r2SCAN meta-GGA predicts that Pt2ZnGa (space group P4/mmm) has a crystal density of 15.10 g/cm³, a signed distance to the hull of all other phases (positive above) of 76 meV per atom, an atomization energy per atom of 4.51 eV per atom and a DOS at EF of 0.23 per eV per atom.
HSE06 hybrid DFT gives KNO2 (space group P21/c) a computed energy gap of 4.49 eV.
r2SCAN+rVV10 gives Au3InBi (space group P2_1/c) an E_f of -0.08 eV per atom.
DFT (PBEsol) predicts that cation-initiated AlP on Ga3InAs4 under +0% strain has a strain magnitude in the barrier of 5.43 %.
r2SCAN+rVV10 predicts that monoclinic Ga2S3 (space group Cc) has a mean atomic volume of 21.4 A^3/atom. Experiment gives Ga2S3 (Cc) a volume of 21.34 Å³/atom (294 K, diffraction).
r2SCAN meta-GGA predicts that the (001) surface of ZrNbGe (space group Pnma) has a WF of 3.92 eV.
r2SCAN meta-GGA gives the (105) surface of AcPdGe2 (space group Immm) a WF of 3.46 eV.
DFT (PBE) predicts that Sc2Hf2HO (space group P-4m2) has a magnetic moment per atom of 0.00 μB/atom.
VASP (PBEsol) predicts that SnS doped to 10^17.9 cm⁻³ with sodium, grown at 295 °C in 10^−2.5 bar of hydrogen with the anion chemical potential a fraction 1 of the way from the anion-poor to the anion-rich limit, and subsequently annealed at 275 °C (remark: hydrogen from H2 or its compound with the anion, whichever gives it the lower chemical potential; an upper limit) has a log10 of the compensating charge density in cm⁻³ of 12.
r2SCAN meta-GGA predicts that PtGe2 (platinum digermanide) (space group Pnnm) has a magnetic moment per atom of 0.00 μB/atom.
Our DFT code (PBEsol) predicts that Si: the Si(001) surface with 3 N and 2 O added, structure 9ae45a has a net change in energy since the start of -4.30 eV.
HSE (32% exact exchange) gives the C impurity in Al30Ga12In6N48 strained by +1% an E − E(unstrained binaries) of 68 meV per cation.
r2SCAN meta-GGA predicts that rocksalt lutetium monosulfide(100) surface has a specific surface energy of 0.65 J m-2.
r2SCAN meta-GGA predicts that Ra2ScGaO5 (space group P-6m2) has a computed energy gap of 2.48 eV.
DFT (PBEsol) gives GaIn3P4/Ge (cation-first stacking, ε_Ge = +1%) a strain magnitude in the barrier of 0.628 %.
DFT (PBEsol) gives Th2ZrRh3Sn3 (space group Amm2) a mean atomic volume of 20.9 A^3/atom.